Calculated properties

When MoWSe2Te2 in Pm, No. 6 is calculated with rev-vdW-DF2, the unit-cell edge length a is 5.902 Å, the unit-cell edge length b is 3.418 Å and the unit-cell parameter c is 7.165 Å.

We ran PBE on a substitutional Hf dopant in W in Im-3m, No. 229 (1 of 32 replaced) and found that its unit-cell edge length a is 3.191 Å, its average distance from the impurity site to the 8 nearest atoms is 2.804 Å and its change in cell volume per atom is 0.736 %.

Experimentally, GdCuAs2 (P4/nmm) has a = 3.917 Å (powder X-ray diffraction). We ran PBE on GdCuAs2 in P4/nmm and found that its unit-cell edge length a is 3.935 Å, its unit-cell parameter c is 9.946 Å, its D_calc is 7.991 g/cm³, its mean distance to the closest neighbouring atom is 2.695 Å and its shortest interatomic distance d_min is 2.512 Å.

When a substitutional Sn impurity at the Ga site in chalcopyrite GaCuSe2 in I-42d, No. 122 (1 of 8 replaced) is calculated with PBE, the unit-cell edge length a is 5.711 Å, the unit-cell parameter c is 11.40 Å, the average distance from the impurity site to the 4 nearest atoms is 2.725 Å and the change in cell volume per atom is 2.355 %.

In the lab, Se (P3121) shows a = 4.364, c = 4.959 Å (trigonal (A8)). When Se in P3121, No. 152 is calculated with PBE+D3(BJ), the unit-cell edge length a is 4.057 Å and the unit-cell parameter c is 5.132 Å.

When a substitutional Te impurity at the As site (site 2 of 2) in In4PAs3 in Pmm2, No. 25 (16.7% Te-doped) is calculated with PBE, the unit-cell edge length a is 4.398 Å, the unit-cell edge length b is 8.848 Å, the unit-cell parameter c is 6.220 Å, the average distance from the impurity site to the 4 nearest atoms is 2.938 Å and the change in cell volume per atom is 4.965 %.

We ran r2SCAN+D3(BJ) on Mo3WS5Se3 in Pm, No. 6 and found that its unit-cell edge length a is 5.568 Å, its unit-cell edge length b is 3.218 Å and its unit-cell parameter c is 12.68 Å.

When a substitutional Cu impurity at the Ni site in cubic NiO (12.5% Cu-doped) is calculated with PBE (remark: not the ground state), the unit-cell edge length a is 4.216 Å, the average distance from the impurity site to the 6 nearest atoms is 2.174 Å and the change in cell volume per atom is 0.185 %.